EAM (force field) run on Co2Pt3Cu2 (R3m) finished: C44 = 47.94 GPa, Poisson's ratio (Hill) = 0.366, v_L (polycrystal) = 4.116 km s⁻¹, transverse sound velocity v_t of the polycrystalline aggregate = 1.895 km s⁻¹, θ_D from elastic constants = 270.2 K
r2SCAN+rVV10 run on Pt3Se4 (R-3m, no. 166) finished: mean density of states in a window of roughly ±0.2 eV centred on E_F = 0.308 states/eV per atom
PET-MAD-S 1.6 (machine-learned potential) run on MgCu2SiS2Se2 (C2, no. 5) finished: B_0 = 69 GPa
DFT (PBEsol) run on Pd2PtCd2O8 (C2/m, no. 12) finished: median energy of optical excitations = 3.817 eV
DFT (r2SCAN) run on KNbO3 (Pm-3m, no. 221) finished: length of lattice vector a = 3.997 Å, mass density = 4.682 g/cm3, average nearest-neighbor distance = 2.164 Å; vs expt.: a = 4.02 Å (E2_1 (perovskite type), listed as cubic, diffraction), density 4.634 g/cm³ (cubic perovskite, calculated from crystal structure)
HSE06+D3 run on Sc2CI2 (P-3m1, no. 164), under biaxial strain of -1% in the (0001) plane finished: (0001) out-of-plane strain = 0.299 %
DFT (r2SCAN) run on Nb8Co (Fmmm, no. 69), under 4 GPa pressure finished: mean density of states in a window of roughly ±0.2 eV centred on E_F = 0.975 states/eV per atom, degree of spin polarisation around E_F = 5.17 %, largest on-site spin moment = 1.406 μ_B
DFT (LDA) run on C13H6S12 (P-1), at 0.5 GPa finished: m_e* = 2.16 m_e
hybrid DFT (HSE06) run on Zr2Nb3CrN6 (P3m1, no. 156), without spin polarization finished: computed energy gap = 0.00 eV
DFT (r2SCAN) run on Co6Ga5Ge (Cmmm, no. 65), antiferromagnetic order between adjacent (001) planes finished: mean density of states in a window of roughly ±0.4 eV centred on E_F = 0.341 states/eV per atom, largest on-site spin moment = 0.784 μ_B
WC run on FeTi2BiO6 (I4mm, no. 107) finished: mean density of states in a window of roughly ±0.2 eV centred on E_F = 0.581 states/eV per atom, degree of spin polarisation around E_F = -20.26 %, largest on-site spin moment = 3.427 μ_B
PET-OMat-S (machine-learned potential) run on Hf3ZrPd4Ge4 (Pm, no. 6), under biaxial strain of +0.5% in the (001) plane finished: mean atomic volume = 17.2 Å^3/atom
r2SCAN+rVV10 run on Ni2VTaO6 (R3, no. 146) (remark: doubtful: it includes the strain energy of another functional's geometry) finished: E_f = -2.25 eV per atom
DFT (PBEsol) run on rhombohedral BiFeO3, [0001], [11-20] shear strain component = +1.8% finished: m_e* = 3.95 m_e
DFT (PBEsol) run on HfZrO4 (I4_1/a, no. 88) finished: mean atomic volume = 10.9 Å^3/atom
PET-MAD-S 1.6 (machine-learned potential) run on CdP2 (Pna2_1, no. 33) finished: mean atomic volume = 23.4 Å^3/atom; vs expt.: volume 23.07 Å³/atom (diffraction)
hybrid DFT (HSE06) run on V6CrRu (P4/mmm, no. 123) finished: mean density of states in a window of roughly ±0.2 eV centred on E_F = 0.717 states/eV per atom
MACE-MPA-0 (machine-learned potential) run on TaFe4Hg (F-43m, no. 216) finished: E_f = 0.05 eV per atom
PBE0+SOC run on Li2SiTeO6 (R3) finished: B_0 = 94 GPa
hybrid DFT (HSE06) run on L12 Ni3Fe finished: C44 = 145.1 GPa, largest on-site spin moment = 3.569 μ_B, Poisson's ratio (Hill) = 0.251, v_L (polycrystal) = 6.171 km s⁻¹, transverse sound velocity v_t of the polycrystalline aggregate = 3.561 km s⁻¹, θ_D from elastic constants = 525.1 K; vs expt.: C44 124 GPa (298 K), ordered moment 2.97 μB (Cu3Au type (L1_2), for Fe, 298 K, neutron diffraction and magnetization); Ni3Fe (phase not stated): Debye temperature 400 K (calorimetric, approximate value, specific heat)
HSE06+D3 run on C10H8Br2F2Sb2Pt (P-1, no. 2) finished: length of lattice vector a = 4.006 Å, length of lattice vector b = 8.836 Å, unit-cell edge length c = 10.05 Å, mass density = 3.614 g/cm3, average nearest-neighbor distance = 1.355 Å, shortest bond length from C to its first coordination sphere = 1.080 Å
PET-OMat-S (machine-learned potential) run on NiIrPt4Al8 (P2/m, no. 10) finished: Voigt–Reuss–Hill shear modulus = 79.26 GPa, aggregate Young's modulus Y (VRH) = 203.8 GPa, Poisson's ratio (Hill) = 0.286, v_L (polycrystal) = 5.223 km s⁻¹, transverse sound velocity v_t of the polycrystalline aggregate = 2.861 km s⁻¹, θ_D from elastic constants = 382.7 K
DFT (LDA) run on CsGeO6Cl (P312, no. 149) finished: E_f = -0.88 eV per atom
MACE-MPA-0 (machine-learned potential) run on LaHfPO6 (P312, no. 149) finished: Voigt–Reuss–Hill shear modulus = 58.17 GPa, aggregate Young's modulus Y (VRH) = 153.1 GPa, C11 = 240.6 GPa, C12 = 118.2 GPa, C13 = 84.21 GPa, C33 = 202.5 GPa
DFT (r2SCAN) run on monoclinic InTaO4, (010) in-plane biaxial strain of +2%, no out-of-plane cell relaxation finished: m_e* = 1.04 m_e
DFT (r2SCAN) run on Co4Ga3Pb (R-3m) finished: B_0 = 138 GPa
PET-OMat-S (machine-learned potential) run on Nb2Cu3 (P4/nmm, no. 129) finished: mean atomic volume = 14.5 Å^3/atom
SevenNet-l3i5 (machine-learned potential) run on NiAgIn4 (P4/mmm) finished: mean atomic volume = 22.9 Å^3/atom
MACE-MPA-0 (machine-learned potential) run on ScTaCo4Ga2 (P-6m2, no. 187) (remark: without LO-TO splitting) finished: highest-frequency Γ mode without LO–TO splitting = 255 cm⁻¹
DFT (PBEsol) run on Sr4TiRuO8 (Cmmm, no. 65) finished: E_f = -2.70 eV per atom
TPSS run on ScInN2 (R-3m, no. 166) finished: E_f = -0.87 eV per atom
DD-r2SCANH run on wurtzite CdS, +1% axial strain along [1-100] at fixed cross-section finished: computed energy gap = 2.51 eV; vs expt.: unstrained CdS (hexagonal, P63mc): band gap 2.42 eV